DFT results

Formula; Space group; Case; Theory; Remark; Result; experimental value
cubic antimony trioxide; -; -; DFT (PBE); -; calculated lowest direct bandgap 3.58 eV; Sb2O3 (orthorhombic, Pccn): optical gap = 3.3 eV
CaCu5-type LaNi5; P6/mmm; -; r²SCAN+D4; -; B0 151 GPa; bulk modulus = 126.8 GPa (single crystal)
orthorhombic lutetium monosilicide; Cmcm; -; DFT (LDA); -; "length of lattice vector a 4.055 Å; b 10.056 Å; lattice parameter c 3.689 Å"; a = 4.15, c = 3.75 Å (on the paper's own axes)
alpha-spodumene (AlLiO₆Si₂); -; -; r²SCAN+D4; -; volume per atom 10 Å3/atom; volume = 9.73 Å³/atom (293 K, diffraction)
orthorhombic chromium(III) oxychloride; Pmmn; -; DFT (LDA); -; B0 48 GPa; bulk modulus = 29 GPa (orthorhombic FeOCl-type layered ambient phase, single crystal, single-crystal x-ray diffraction in diamond anvil cell)
cubic Hf3N4; I-43d; -; r²SCAN+D3; -; calculated Eg 1.4 eV; band gap = 1.8 eV (cubic (c-Hf3N4))
rock-salt SrO; Fm-3m; -; r²SCAN+D3; -; "G (polycrystalline average) 61.5 GPa; polycrystalline Young's modulus E 152 GPa; ν (polycrystalline) 0.238; c11 193 GPa; c12 48.6 GPa; c13 48.6 GPa"; shear modulus = 58.7 GPa, Young's modulus = 143 GPa (cubic, 293 K, polycrystal average from single-crystal data), Poisson's ratio = 0.235 (isotropic average of measured elastic constants), C11 = 160.1 GPa (cubic, single crystal, 300 K), C12 = 45 GPa (ultrasonic pulse-echo)
hexagonal Ba₄Cl₂Ge₃S₉; P6₃; -; LAK; -; "length of lattice vector a 9.973 Å; lattice parameter c 12.246 Å"; a = 9.82, c = 12.054 Å (hexagonal)
cubic iron germanide; -; -; BLYP; -; E_form 0.1 eV/atom; -
pyrite FeS2; Pa-3; -; PBE+D3; -; E_form -0.7 eV/atom; formation enthalpy = -178.2 kJ/mol, or -0.6156 eV/atom (pyrite, 298.15 K)
orthorhombic C₂LuNi; Amm2; -; MS2; -; "length of lattice vector a 3.447 Å; b 4.417 Å; lattice parameter c 5.973 Å"; a = 3.45, b = 4.479, c = 5.986 Å (295 K, powder X-ray diffraction, on the paper's own axes)
kagome Fe3Sn2; R-3m; -; revPBE+D3; -; "P-wave velocity 4.84 km/s; speed of sound (shear) 2.77 km/s; TD 366 K"; -
orthorhombic manganese metagermanate; Pbca; -; r²SCAN0; in its own antiferromagnetic order; net magnetization 0.0 μ_B/atom; -
orthorhombic thallium titanyl phosphate; Pna2₁; -; r²SCAN0; -; calculated lowest direct bandgap 5.01 eV; -
layered perovskite strontium orthotitanate; -; -; DFT (PBE); -; εs 125; static permittivity = 37.4 (Ruddlesden-Popper n=1, ceramic, 300 K, dielectric measurement)
wakefieldite (yttrium orthovanadate); -; -; B3LYP; -; ε∞ 3.74; -
orthorhombic barium zinc oxysulfide; Cmcm; -; vdW-DF-cx; -; volume per atom 19 Å3/atom; volume = 19.47 Å³/atom (240 K, diffraction)
cubic lutetium dihydride; -; -; HSE06+D3; -; volume per atom 10 Å3/atom; volume = 10.62 Å³/atom (diffraction)
cubic In₃La; Pm3̄m; -; revTPSS; -; length of lattice vector a 4.701 Å; a = 4.732 Å
β-gallium(II) sulfide; -; -; vdW-DF-cx; -; E_form -0.7 eV/atom; formation enthalpy = -209.2 kJ/mol (298 K)
orthorhombic Ba2SiO4; Pnma; on the r2SCAN structure; LC-ωPBE; -; calculated Eg 12.0 eV; -
triclinic copper tungstate; -; -; DFT (PBEsol); -; "G (polycrystalline average) 52.0 GPa; polycrystalline Young's modulus E 134 GPa; ν (polycrystalline) 0.286; c11 172 GPa; c12 107 GPa; c13 100 GPa"; -
monoclinic phosphorus pentaselenide; P2₁/c; -; optB86b-vdW; -; calculated Eg 0.9 eV; -
hexagonal GaMnPt; P6₃/mmc; -; hybrid DFT (HSE06); -; volume per atom 16 Å3/atom; volume = 15.08 Å³/atom (diffraction)